Simulation summary

We ran r2SCAN meta-GGA on trigonal SnSi2 (P3m1, #156) and found that its bulk modulus is 72 GPa.
When tetragonal CaFe2O4 (calcium ferrite) (I41/amd, #141) is calculated with PET-OMat-S (machine-learned potential) (remark: doubtful: it relaxed to a cell whose proportions differ from the given one's by over 8%; without LO-TO splitting), the highest zone-center phonon is 643 cm⁻¹. Measurements on CaFe2O4 (Pnma) find a highest zone-centre phonon of 654 cm⁻¹ (single crystal, 300 K, polarized Raman scattering).
When tetragonal HgMg2SeTe2 (I-4m2, #119) is calculated with DFT (PBEsol) (remark: doubtful), the mean electronic relative permittivity is 7.910 and the long-wavelength refractive index (mean over directions) is 2.812.
When tetragonal ordered PbS0.5Se0.5 (P4/mmm, #123) (at 2 GPa) is calculated with SevenNet-0 (machine-learned potential), the volume is 27.5 Å³ per atom.
We ran r2SCAN meta-GGA on trigonal MoVN2 (P-3m1, #164) ((0001) plane strained biaxially by +3%) and found that its lowest optical phonon at the zone centre (negative if imaginary) is 210.3 cm⁻¹.
When orthorhombic PbTiBa2O6 (Amm2, #38) (-1.5% uniaxial deformation along [100]) is calculated with MACE-MPA-0+D3(BJ) (machine-learned potential), the volume is 14.8 Å³ per atom.
We ran r2SCAN meta-GGA on SnSi7 (Amm2) (-1% biaxial strain in the (001) plane) (remark: without LO-TO splitting) and found that its highest zone-center phonon is 502 cm⁻¹.
When βII-lithium orthovanadate is calculated with DFT (PBEsol), the volume is 10.5 Å³ per atom. In the lab, it shows a volume of 10.65 Å³/atom (diffraction).
When hexagonal LaAs (lanthanum arsenide) (P63/mmc, #194) (NiAs-type before relaxation) is calculated with LAK, the theoretical smallest direct gap is 0.291 eV.
When trigonal MnBi3O6 (P31c, #159) is calculated with PBE+U, the formation energy is -1.50 eV per atom.
We ran DFT (PBE) on trigonal VTaN2 (P3m1, #156) ((0001) plane strained biaxially by -1%) and found that its volume is 11.8 Å³ per atom.
We ran PW91 on AuMnS2 (R-3m) and found that its magnetic moment is 0.00 μB per atom.
When orthorhombic P (phosphorus) (Cmce, #64) (at 2 GPa) is calculated with PBE+D3(BJ), the volume is 16.5 Å³ per atom. As measured, P (Cmce) at ambient pressure has a volume of 19.03 Å³/atom (293 K, diffraction).
When trigonal Mn2Sb2O5 (P-3m1, #164) is calculated with DFT (PBEsol), the largest spin moment on one atom is 4.358 μB.
We ran DFT (PBE) on monoclinic Sn2CuAg5 (P21/m, #11) (+1.2% uniaxial deformation along [001]) and found that its density of states within about 0.4 eV of the Fermi level is 0.255 states/eV per atom.
We ran rigid-ion Morse (force field) on MgO (magnesium oxide) ((111) in-plane biaxial strain of +1.6%, no out-of-plane cell relaxation) and found that its energy relative to the unstrained cell is 5.926 meV/atom and its mean in-plane stress, positive in tension is 5.994 GPa.
When Li4Cl3Br (C2/m) (+1.2% biaxial strain in the (010) plane) is calculated with DFT (PBEsol), the theoretical band gap is 5.30 eV.
We ran BLYP+U on tetragonal VTaLi2O6 (P4/m, #83) (remark: doubtful) and found that its electron effective mass is 0.62 electron masses.
We ran DFT (PBEsol) on orthorhombic Ta2O5 (tantalum pentoxide) (Cmmm, #65) (+1.5% uniaxial deformation along [010]) and found that its longest distance from Ta to its first shell of neighbours is 2.227 Å and its mean transverse strain is -0.428 %.
When wolframite-type magnesium tungstate (P2/c, #13) ((010) plane strained biaxially by -2%) is calculated with r2SCAN meta-GGA, the lattice constant a is 4.587 Å, the lattice constant b is 5.786 Å, the lattice constant c is 4.838 Å, the density is 7.040 g/cm³, the mean distance to the nearest neighbour is 1.869 Å and the shortest distance from O to its first shell of neighbours is 1.797 Å. In experiments on MgWO4 (P2/c), a = 4.689, b = 5.675, c = 4.929 Å (on the paper's own axes). In experiments on unstrained MgWO4 (monoclinic, P2/c), the density is 6.8 g/cm³.
When Co2NiSi6 (Cmcm) is calculated with PET-OMat-S (machine-learned potential), the volume is 12.9 Å³ per atom.
We ran DFT (PBE) on ZrTaC2 (R-3m) and found that its lattice constant a is 3.233 Å, its lattice constant c is 15.92 Å, its density is 10.23 g/cm³, its mean distance to the nearest neighbour is 2.271 Å, its shortest distance from Zr to its first shell of neighbours is 2.331 Å and its longest distance from Zr to its first shell of neighbours is 2.331 Å.
We ran SCAN on tetragonal ordered In0.875Al0.125P (P-42m, #111) and found that its electron effective mass is 0.09 electron masses.
We ran PBE+U on rhombohedral Co3MnB4O12 (R-3, #148) and found that its magnetic moment is 0.50 μB per atom.
When tetragonal NbBa2ScO6 (P4/mmm, #123) (in the unit cell of ScPb2NbO6) is calculated with DFT (PBEsol), the lowest optical phonon at the zone centre (negative if imaginary) is -125.0 cm⁻¹.
We ran optB88-vdW on tetragonal TiCu4S4 (I-42m, #121) and found that its theoretical smallest direct gap is 1.736 eV.
When B3 aluminum phosphide ((110) plane strained biaxially by +1.2%) is calculated with DFT-LDA (remark: without LO-TO splitting), the highest zone-center phonon is 433 cm⁻¹. In the lab, unstrained AlP (zincblende, F-43m) shows a zone-centre TO phonon of 54.5 meV.
When Heusler Co2MnSb is calculated with PBE+D2, the mean Fermi velocity is 5.389 10⁵ m/s and the largest spin moment on one atom is 3.423 μB.
When InGa3S4 (P3m1) is calculated with HSE06@PBE, the theoretical band gap is 2.18 eV.
We ran DFT (PBE) on rhombohedral Ti2CaPbO6 (R3m, #160) ((0001) plane strained biaxially by -3%) and found that its theoretical band gap is 2.30 eV.
When rhombohedral AlCuC2O6 (R-3, #148) ((0001) plane strained biaxially by +0.75%) is calculated with DFT (PBEsol), the lowest optical phonon at the zone centre (negative if imaginary) is 91.01 cm⁻¹.
When trigonal ordered Sn0.25Ge0.625Si0.125 (P3m1, #156) is calculated with DFT (PBE), the volume is 27.0 Å³ per atom.